Within PBEsol, Cu ([111] axis strained uniaxially by +1%) is found to have a lattice parameter a of 3.568 angstrom, a D_calc of 9.293 g cm⁻³, an average nearest-neighbor distance of 2.512 angstrom, a shortest Cu–X distance (X in the first shell) of 2.512 angstrom, a largest Cu–ligand distance in the first coordination shell of 2.534 angstrom and a strain averaged over the two transverse directions of -0.279 %. As measured, unstrained Cu (cubic, Fm-3m) has a density of 8.93 g/cm³ (298 K). As measured, unstrained Cu (fcc, Fm-3m) has a = 3.607 Å (X-ray diffraction).
Within PBEsol, TaRhCo2 (space group P4/mmm) is found to have a lattice parameter a of 3.705 angstrom, a unit-cell edge length c of 3.645 angstrom, a D_calc of 13.33 g cm⁻³ and an average nearest-neighbor distance of 2.599 angstrom.
cubic K2SiF6 (space group Fm-3m) (at 12 gigapascals) was studied in PBEsol, where its lattice parameter a equals 7.400 angstrom, its D_calc equals 3.611 g cm⁻³, its average nearest-neighbor distance equals 1.897 angstrom, its shortest K–X distance (X in the first shell) equals 2.621 angstrom, its largest K–ligand distance in the first coordination shell equals 2.621 angstrom and its relative volume change equals -22.96 %. Measurements on K2SiF6 (Fm-3m) at ambient pressure find a = 8.142 Å (diffraction). Measurements on K2SiF6 (hieratite, Fm-3m) at ambient pressure find a density of 2.668 g/cm³ (calculated from unit cell, X-ray).
Within r²SCAN, D03 AlCu3 is found to have a lattice parameter a of 5.781 angstrom, a D_calc of 7.480 g cm⁻³, an average nearest-neighbor distance of 2.503 angstrom, a shortest Al–X distance (X in the first shell) of 2.503 angstrom and a largest Al–ligand distance in the first coordination shell of 2.503 angstrom. In the lab, it shows a = 5.84 Å (DO_3).
Within PBEsol, PtHfSi (space group F-43m) is found to have a lattice parameter a of 6.049 angstrom, a D_calc of 12.05 g cm⁻³, an average nearest-neighbor distance of 2.619 angstrom, a shortest Si–X distance (X in the first shell) of 2.619 angstrom and a largest Si–ligand distance in the first coordination shell of 2.619 angstrom.
Ti2CGe MAX phase (space group P63/mmc) was studied in PBEsol, where its lattice parameter a equals 3.053 angstrom, its unit-cell edge length c equals 12.88 angstrom, its D_calc equals 5.759 g cm⁻³, its average nearest-neighbor distance equals 2.258 angstrom, its shortest C–X distance (X in the first shell) equals 2.104 angstrom and its largest C–ligand distance in the first coordination shell equals 2.104 angstrom. Experimentally, Ti2CGe (P63/mmc) has a = 3.079 Å (powder) and a density of 5.68 g/cm³ (theoretical density from lattice parameters).
Within PBEsol, delta-Ni2Al3 (space group P-3m1) (at 6 gigapascals) is found to have a lattice parameter a of 3.945 angstrom, a unit-cell edge length c of 4.813 angstrom, a D_calc of 5.077 g cm⁻³, an average nearest-neighbor distance of 2.391 angstrom, a shortest Ni–X distance (X in the first shell) of 2.384 angstrom and a largest Ni–ligand distance in the first coordination shell of 2.677 angstrom. In experiments on Ni2Al3 (D5_13, P-3m1) at ambient pressure, a = 4.036, c = 4.897 Å. In experiments on Ni2Al3 (P-3m1) at ambient pressure, the density is 4.787 g/cm³ (X-ray).
Within PBEsol, gamma-AlTi (space group P4/mmm) (biaxially strained by -3% in the (001) plane) is found to have a lattice parameter a of 2.714 angstrom, a unit-cell edge length c of 4.158 angstrom, a D_calc of 4.059 g cm⁻³, an average nearest-neighbor distance of 2.714 angstrom, a shortest Ti–X distance (X in the first shell) of 2.714 angstrom and a largest Ti–ligand distance in the first coordination shell of 2.829 angstrom. Measurements on AlTi (tetragonal P4/mmm) find a = 2.831, c = 4.067 Å (phase in multiphase Ta-doped Ti-Al alloy, XRD Rietveld refinement). Measurements on unstrained AlTi (L1_0, P4/mmm) find a density of 3.89 g/cm³.
Within PBEsol, zinc blende BeS ([111] axis strained uniaxially by -3%) is found to have a lattice parameter a of 4.807 angstrom, a D_calc of 2.459 g cm⁻³, an average nearest-neighbor distance of 2.058 angstrom, a shortest S–X distance (X in the first shell) of 2.058 angstrom, a largest S–ligand distance in the first coordination shell of 2.089 angstrom and a strain averaged over the two transverse directions of 0.550 %. Experiment gives unstrained BeS (cubic, F-43m) a density of 2.36 g/cm³ (298 K). Experiment gives unstrained BeS (sphalerite, F-43m) a = 4.865 Å (298 K).
rock-salt LaS (space group Fm-3m) (at 1 GPa) was studied in PBEsol, where its lattice parameter a equals 5.785 angstrom, its D_calc equals 5.867 g cm⁻³, its average nearest-neighbor distance equals 2.892 angstrom, its shortest La–X distance (X in the first shell) equals 2.892 angstrom, its largest La–ligand distance in the first coordination shell equals 2.892 angstrom and its relative volume change equals -1.062 %. Experiment gives LaS (Fm-3m) at ambient pressure a = 5.854 Å (diffraction) and a density of 5.61 g/cm³ (x-ray).
RhLaSi3 (space group I4mm) was studied in PBEsol, where its lattice parameter a equals 4.239 angstrom, its unit-cell edge length c equals 9.790 angstrom, its D_calc equals 6.154 g cm⁻³ and its average nearest-neighbor distance equals 2.519 angstrom. In the lab, it shows a = 4.269, c = 9.829 Å (BaNiSn3 type, powder x-ray diffraction).
Within PBEsol, α-CaF2 (at 4 gigapascals) is found to have a lattice parameter a of 5.350 angstrom, a D_calc of 3.387 g cm⁻³, an average nearest-neighbor distance of 2.317 angstrom, a shortest Ca–X distance (X in the first shell) of 2.317 angstrom, a largest Ca–ligand distance in the first coordination shell of 2.317 angstrom and a relative volume change of -4.114 %. When CaF2 (Fm-3m) at ambient pressure is measured, a = 5.45 Å. When CaF2 (cubic, Fm-3m) at ambient pressure is measured, the density is 3.18 g/cm³ (293 K).
zircon (ZrSiO4) (at 10 gigapascals) was studied in PBEsol, where its lattice parameter a equals 6.514 angstrom, its unit-cell edge length c equals 5.928 angstrom, its D_calc equals 4.840 g cm⁻³, its average nearest-neighbor distance equals 1.695 angstrom, its shortest Si–X distance (X in the first shell) equals 1.617 angstrom and its largest Si–ligand distance in the first coordination shell equals 1.617 angstrom. Experiment gives ZrSiO4 (zircon, I41/amd) at ambient pressure a = 6.616 Å (X-ray diffraction) and a density of 4.68 g/cm³ (298 K, approximate).
zinc blende CdSe (space group F-43m) (biaxially strained by +1.6% in the (111) plane) was studied in PBEsol, where its lattice parameter a equals 6.126 angstrom, its D_calc equals 5.532 g cm⁻³, its average nearest-neighbor distance equals 2.643 angstrom, its shortest Cd–X distance (X in the first shell) equals 2.643 angstrom, its largest Cd–ligand distance in the first coordination shell equals 2.657 angstrom and its out-of-plane strain ε⊥ for the (111) orientation equals -1.435 %. In the lab, unstrained CdSe (zinc blende, F-43m) shows a = 6.077 Å. In the lab, unstrained CdSe (zincblende, F-43m) shows a density of 5.655 g/cm³ (300 K).
ordered Ge0.25Si0.75 (space group P3m1) (biaxially strained by -0.8% in the (0001) plane) was studied in PBEsol, where its lattice parameter a equals 3.840 angstrom, its unit-cell edge length c equals 6.411 angstrom, its D_calc equals 3.181 g cm⁻³, its average nearest-neighbor distance equals 2.360 angstrom, its shortest Si–X distance (X in the first shell) equals 2.352 angstrom and its largest Si–ligand distance in the first coordination shell equals 2.414 angstrom.
YLiSe2 (space group R-3m) was studied in PBEsol, where its lattice parameter a equals 4.012 angstrom, its unit-cell edge length c equals 19.15 angstrom, its D_calc equals 4.736 g cm⁻³ and its average nearest-neighbor distance equals 2.803 angstrom.
Within PBEsol, ZnBeS2 (space group P3m1) ([0001] axis strained uniaxially by -1%) is found to have a lattice parameter a of 3.602 angstrom, a unit-cell edge length c of 5.895 angstrom, a D_calc of 3.472 g cm⁻³, an average nearest-neighbor distance of 2.149 angstrom, a shortest Zn–X distance (X in the first shell) of 2.266 angstrom and a largest Zn–ligand distance in the first coordination shell of 2.290 angstrom.
Within PBEsol, wurtzite SiC (at 6 gigapascals) is found to have a lattice parameter a of 3.050 angstrom, a unit-cell edge length c of 5.003 angstrom, a D_calc of 3.305 g cm⁻³, an average nearest-neighbor distance of 1.867 angstrom, a shortest C–X distance (X in the first shell) of 1.867 angstrom and a largest C–ligand distance in the first coordination shell of 1.880 angstrom. Measurements on SiC (2H wurtzite, P63mc) at ambient pressure find a = 3.079, c = 5.053 Å (single crystal, X-ray diffraction) and a density of 3.2 g/cm³ (single crystal, X-ray density, X-ray diffraction).
ordered ZnSe0.5Te0.5 (space group P-4m2) was studied in PBEsol, where its lattice parameter a equals 4.146 angstrom, its unit-cell edge length c equals 5.835 angstrom, its D_calc equals 5.585 g cm⁻³, its average nearest-neighbor distance equals 2.505 angstrom, its shortest Se–X distance (X in the first shell) equals 2.473 angstrom and its largest Se–ligand distance in the first coordination shell equals 2.473 angstrom.
Within rev-vdW-DF2, ordered GeS0.5Te0.5 (space group R3m) is found to have a lattice parameter a of 4.012 angstrom, a unit-cell edge length c of 20.52 angstrom, a D_calc of 5.313 g cm⁻³, an average nearest-neighbor distance of 2.707 angstrom, a shortest S–X distance (X in the first shell) of 2.603 angstrom and a largest S–ligand distance in the first coordination shell of 2.603 angstrom.
NaN3 (space group R-3m) (at 1.5 GPa) was studied in r²SCAN, where its lattice parameter a equals 3.503 angstrom, its unit-cell edge length c equals 15.25 angstrom, its D_calc equals 1.998 g cm⁻³, its average nearest-neighbor distance equals 1.493 angstrom, its shortest Na–X distance (X in the first shell) equals 2.439 angstrom and its largest Na–ligand distance in the first coordination shell equals 2.439 angstrom. As measured, NaN3 (R-3m) at ambient pressure has a = 3.646, c = 15.223 Å (diffraction). As measured, NaN3 (hexagonal, R-3m) at ambient pressure has a density of 1.846 g/cm³ (293 K).
Within PBEsol, zinc blende ZnO (at 9 gigapascals) is found to have a lattice parameter a of 4.469 angstrom, a D_calc of 6.055 g cm⁻³, an average nearest-neighbor distance of 1.935 angstrom, a shortest O–X distance (X in the first shell) of 1.935 angstrom, a largest O–ligand distance in the first coordination shell of 1.935 angstrom and a relative volume change of -5.274 %. Experimentally, ZnO (P63mc) at ambient pressure has a density of 5.6 g/cm³ (pigment). Experimentally, ZnO (zinc-blende, F-43m) at ambient pressure has a = 4.47 Å.
Within PBEsol, fluorite-type SrCl2 (space group Fm-3m) ([111] axis strained uniaxially by -4.5%) is found to have a lattice parameter a of 6.883 angstrom, a D_calc of 3.238 g cm⁻³, an average nearest-neighbor distance of 2.908 angstrom, a shortest Cl–X distance (X in the first shell) of 2.908 angstrom, a largest Cl–ligand distance in the first coordination shell of 3.005 angstrom and a strain averaged over the two transverse directions of 1.769 %. Experiment gives unstrained SrCl2 (C1 (fluorite or antifluorite type), Fm-3m) a = 6.98 Å. Experiment gives unstrained SrCl2 (cubic, Fm-3m) a density of 3.05 g/cm³.
Cu2O (space group Pn-3m) (at 20 gigapascals) was studied in PBEsol, where its lattice parameter a equals 4.070 angstrom, its D_calc equals 7.047 g cm⁻³, its average nearest-neighbor distance equals 1.762 angstrom, its shortest O–X distance (X in the first shell) equals 1.762 angstrom, its largest O–ligand distance in the first coordination shell equals 1.762 angstrom and its relative volume change equals -11.02 %. In experiments on Cu2O (Pn-3m) at ambient pressure, a = 4.267 Å. In experiments on Cu2O (cubic, Pn-3m) at ambient pressure, the density is 6 g/cm³.